Calculated properties

moly disilicide (space group I4/mmm), random substitution of silicon by phosphorus, 12.2 per 100 lattice sites, or 18% of the Si sites, atoms at rest, averaged over directions / LDA + Kubo-Greenwood on PBEsol geometries (remark: not checked against measurements; over 15% unsure, as the sampled cells differ; the extrapolation to zero broadening is over 20% unsure; the host has few or slow carriers, so it may be off severalfold) / ρ0 28.0 μΩ·cm / residual resistivity per unit defect concentration 2.3 μΩ cm per % of sites
the gas-phase dissociative electron attachment e⁻ + CrOCl3 → CrCl3 + O⁻ / r²SCAN-D4//ωB97X-D3(BJ) (remark: not checked against measurements) / thermodynamic threshold energy at 0 K 3.21 eV
single Cs adatom on freestanding graphene with a trivacancy (V3) / HSE06+rVV10 on r²SCAN+rVV10 geometries (remark: the same calculation in r2SCAN+rVV10 missed its lab check) / Eb at the lowest-energy site, relative to the free atom (positive = bound) 3.04 eV / transition-state energy for penetration relative to the free atom 3.03 eV / relative energy of the deepest site (zero: adatom on pristine sheet) -1.39 eV / saddle-point energy for permeation through the sheet, relative to an adatom on the pristine sheet 4.69 eV
copper (space group Fm-3m), interstitial-substitutional C-F pair (F on the Cu site), 108-site supercell, 2.61 Å apart, sharing no host neighbours, C beside 5 Cu / RPBE on rescaled r²SCAN geometries (remark: not checked against measurements) / binding energy (positive for attraction) -0.022 eV
wurtzite-structure AlN containing 8.33 at.% calcium and 8.33 at.% silicon relative to total cations, (0001) film at -1% biaxial strain, one quasi-random Al40Ca4Si4N48 cell / r2SCAN (remark: not checked against measurements) / piezoelectrically stiffened longitudinal sound velocity along the c axis 10.67 km/s
aqueous cleavage of the B-O bond of B(OH)2-OPO(OH)2 (a cluster model of borophosphosilicate glass) by water, 3 further explicit waters, in pure water, associative path / ωB97M-V/C-PCM//B3LYP-D4 (remark: this method missed its lab check; the change with temperature is unreliable) / base-10 logarithm of the per-bond Eyring rate (s⁻¹) in neat water at 80 °C 8.8 / base-10 logarithm of the per-bond Eyring rate (s⁻¹) in neat water at 160 °C 8.1
a free-standing (110) film of 8 cation layers cut from monoclinic (P21/c) ZrO2, at +1.5% biaxial strain, bare / HSE06 on r²SCAN+rVV10 geometries (remark: not checked against measurements; the k-mesh can miss a band edge) / average bulk-based EA of the two surfaces 1.51 eV
alpha-Si3N4 (space group P31c), Ce on Si's site, on the 6c site with 4 N neighbours at a mean 1.74 Å / HSE06 (remark: this charge state isn't settled) / shortest Ce–N separation, defect charge -2 2.38 Å / Ce displacement from the ideal lattice site, charge state -2 2.25 Å
regular Si-Si bond near the SiO2/Si(001) interface, 1.6 Å into the Si from interface 2, at a site bonded to 1 O + 3 Si / HSE06 (remark: one site in one model; shallow levels aren't counted) / stable charge state throughout the Si band gap 0.00 e
the reaction Ta(NH)Cl3* → TaNCl3* + H* on N-terminated ε-TaN(10-11) / RPBE//rev-vdW-DF2 (remark: this method puts whole depositions too far uphill) / ΔrE for separately adsorbed species -0.82 eV
reactant complex of the gas-phase reaction CH3C(O)OH + SiH(OSiH3)3 → H2 + Si(OSiH3)3(OC(O)(CH3)), singlet; second reactant: a molecular model of a hydride; surface modeled: silica / ωB97X-D3(BJ) / silicon–oxygen distance for the bond that the reaction forms 3.00 Å / Mayer bond order (MBO) of the Si–O bond created during the reaction 0.06
ScNi2Ga (space group Fm-3m) / PBEsol / a 5.959 Å [experiment: a = 6.025 Å (diffraction)]
an extra Si atom in amorphous Ta50C25N25, relaxed from the largest voids, mean over sites / PBEsol on r²SCAN geometries (remark: not checked against measurements; a learned potential made the glass; the glass settled further at some sites) / solution energy with respect to elemental bulk Si 0.24 eV
gas-phase dissociation BF3(OMe2) → BF2(OMe2) + F / ωB97M-V//ωB97X-D3(BJ) (remark: not checked against measurements) / bond dissociation energy at 0 K 7.49 eV
Hf_Mo-V_S defect pair in a free-standing 2H-MoS2 monolayer / rev-vdW-DF2 (remark: such values missed their lab check) / (-1/-2) defect level above the top of the valence band 1.63 eV / (-1/-2) defect level below the bottom of the conduction band 0.10 eV / ε(-1/-2) vs. vacuum -4.53 eV
lone Ru ad-atom on Os(0001) / r²SCAN+rVV10 (remark: this method missed its lab check on metal adatoms; functionals disagree on its spin) / Eb of the adatom relative to the free atom (negative = bound) -5.634 eV
gas-phase dissociative ionization e⁻ + SiMe3(NEt2) → SiMe2(NEt2)⁺ + CH3 + 2 e⁻ / CCSD(T)//ωB97X-D3(BJ) (remark: not checked against measurements) / thermodynamic threshold energy at 0 K 9.17 eV
chlorinated rutile TiO2(110), with 2.6 terminal Cl and 2.6 bridging Cl per nm², surface Ti atom (bonded to 5 O; 2.7 Å below the surface's top heavy atom; one of 3 alike) / PBEsol ΔSCF on r²SCAN+rVV10 geometries (remark: its lab check passed, but had no case like this; its calibration, in a metal, may not carry over; less sure for a transition metal in a compound) / Ti 2p3/2 ionization potential (IP, relative to vacuum, aligned to one experimental line) 463.60 eV
amorphous In-Ga-Zn oxide (In:Ga:Zn = 1:1:2), Zn atom (bonded to 4 O at 1.90 to 2.24 Å), defect-free, quenched sample 1 / r2SCAN (remark: such values missed their lab check; a learned potential made the glass) / ⁶⁷Zn C_Q 31.8 MHz / ηQ 0.28
diamond-cubic Ge (space group Fd-3m), Al on Ge's site next to a vacancy of Ge, at the measured lattice, charge -3, atom: Al with 6 Ge at 2.72 to 2.73 Å, part of the defect / HSE06 ΔSCF on r²SCAN geometries (remark: such values missed their lab check, which had only other elements; one k-point can split like atoms by about 0.3 eV) / Al 2p core-level binding energy shift relative to substitutional Al on the Ge site in charge state -1 0.78 eV
a-C:H with 36 at.% H (modeled as C96H54), one Xe atom, at one cell's bottleneck, in a ring of 24 C atoms, centred 1.79 Å from the nearest atom of the undisturbed glass, closest contact Xe to H 2.27 Å / PBE0-D3(BJ) on r²SCAN+rVV10 geometries (remark: not checked against measurements; the glass is a bond-switching model) / permeation energy barrier ΔE_perm (top of the easiest pathway through the glass, with the free gas as zero) 3.12 eV / overall diffusion barrier along the optimal minimum-energy path (MEP) through the glass, referenced to the lowest-energy site 3.37 eV
orthorhombic-phase Hf0.5Zr0.5O2 layer contacted on both sides by tungsten (001), W atom (bonded to 2 O at 2.17 to 2.18 Å and 7 W at 2.75 to 3.25 Å; in the electrode's outer plane that the polarization points towards) in a stack / r²SCAN ΔSCF (remark: atoms' shifts narrowly missed their lab check; one small model of the interface) / W 4f7/2 binding energy relative to the Fermi level, calibrated to one measured line 31.19 eV / W 4f core-level shift relative to the mean binding energy inside the electrode 0.22 eV
aqueous-phase hydrolysis of the Si-O linkage by H3O⁺ in the SiF3-OSi(OH)3 cluster representing SiO2, 3 further explicit waters, etchant at 1 mol/L, associative path / r²SCAN-D4/SMD//B3LYP-D4 (remark: this method missed its lab check; probably too high, as the hydronium must stay beside the bond) / Gibbs free energy of the third intermediate (adduct) relative to the separated reactants at 25 °C 53.7 kJ mol⁻¹ / relative Gibbs energy of TS4 (Si-O bond breaking, 25 °C, separated reactants set to zero) 63.3 kJ mol⁻¹ / ΔGPC relative to isolated reactants (T = 25 °C) 43.0 kJ mol⁻¹
gas-phase dissociative ionization e⁻ + WCp → W + Cp⁺ + 2 e⁻ / r²SCAN-D4//ωB97X-D3(BJ) (remark: not checked against measurements; a ground state's spin is unsure; a structure keeps a stray imaginary mode) / thermodynamic threshold energy at 0 K 11.38 eV
Al–Cu pair (neutral atoms, isolated), lowest electronic state found, relative to the separate atoms / scalar-relativistic MP2 (remark: not checked against measurements) / pair potential V(r) at r = 0.2 Å 7202.4 eV / pair potential V(r) at r = 0.25 Å 4579.2 eV / pair potential V(r) at r = 0.3 Å 2989.3 eV / pair potential V(r) at r = 0.35 Å 2023.3 eV / pair potential V(r) at r = 0.4 Å 1412.9 eV / pair potential V(r) at r = 0.45 Å 1012.3 eV
InGaZnO4 (amorphous), In atom (neighbours O at 2.06, 2.07, 2.12, 2.17, 2.34 and 2.55 Å; nearest metal Ga at 2.89 Å; 3.3 Å from the defect) at interstitial H (charge 0; as H on metal; nearest metals Zn at 1.8 Å, Zn at 2.3 Å, In at 3.2 Å, Ga at 3.2 Å and In at 3.3 Å) / LAK on r²SCAN geometries (remark: a learned potential made the glass; the structure isn't a minimum in HSE06; this form is never the stable one in HSE06) / local s spin magnetization inside the PAW sphere -0.001 electrons / α minus β p-electron population in the atom's PAW sphere -0.001 electrons / d contribution to the atomic spin moment inside the PAW sphere 0.000 electrons
gas-phase reaction SiPh(OMe)3 → SiHPh(OMe)2 + HCHO / CCSD(T)//PBE0-D3(BJ) (remark: not checked against measurements) / enthalpy change of the reaction at 298 K 204.8 kJ mol⁻¹
amorphous Ga-Zn-O with Ga:Zn = 5:1, O atom (bonded to 3 Ga at 1.84 to 1.93 Å) (the higher in coupling of 2 such), defect-free, quenched sample 2 / r²SCAN with semicore states (remark: such values missed their lab check; a learned potential made the glass) / ¹⁷O C_Q 5.64 MHz
amorphous In-Ga-Zn oxide (In:Ga:Zn = 2:2:1), O atom (bonded to 2 In, 1 Ga and 1 Zn; 3.12 Å from the defect) at interstitial H (charge -1; as a hydroxyl; nearest metals Ga at 2.3 Å, In at 2.6 Å, In at 2.7 Å, Ga at 2.7 Å and In at 2.9 Å) / r2SCAN (remark: not checked against measurements; a learned potential made the glass; the structure isn't a minimum in HSE06; metals trap two of the electrons, and in HSE06 such forms are almost never as stable as charge +1; without the cell's charged background, about 0.2 eV higher per unit of positive charge; with the core hole its sign may differ) / O 1s BE shift (initial state only) vs. mean O BE of the defect-free film -0.28 eV / O 1s BE shift (initial state only, same atom, defective minus pristine) 0.10 eV
non-crystalline In–Ga–Zn oxide with [In]:[Ga]:[Zn] = 5:1:3, O atom (bonded to 3 In and 1 Zn; 3.84 Å from the defect) at interstitial H (charge -1; as a hydroxyl; nearest metals Zn at 2.6 Å, In at 2.8 Å, In at 2.9 Å, In at 3.1 Å and In at 3.1 Å) / HSE06 on r²SCAN geometries (remark: such values missed their lab check; a learned potential made the glass; metals trap two of the electrons, and in HSE06 such forms are almost never as stable as charge +1; includes a lasting rearrangement of the glass) / ¹⁷O C_Q 3.30 MHz
wurtzite gallium mononitride (space group P63mc), Y_Ga defect, neutral / PBEsol (remark: from a small supercell, whose images affect the defect strongly) / nearest-neighbor Y–N distance (3 N atoms) 2.16 Å / harmonic yttrium–nitrogen stretch constant for the 3 closest nitrogen atoms 11.2 eV/Å² / interatomic distance r(Y–N) to the 4th closest N atom 2.19 Å / Y–N stretching force constant for the 4th nearest N atom 9.6 eV/Å²
amorphous In-Zn oxide (In:Zn = 2:1), O atom (bonded to 3 In; 3.17 Å from the defect) at interstitial H (charge -1; as H on metal; nearest metals In at 1.9 Å, In at 2.1 Å, In at 3.6 Å, In at 3.7 Å and In at 3.8 Å) / LAK on r²SCAN geometries (remark: such values missed their lab check; a learned potential made the glass; usually not the lowest form at this charge) / ¹⁷O C_Q 4.75 MHz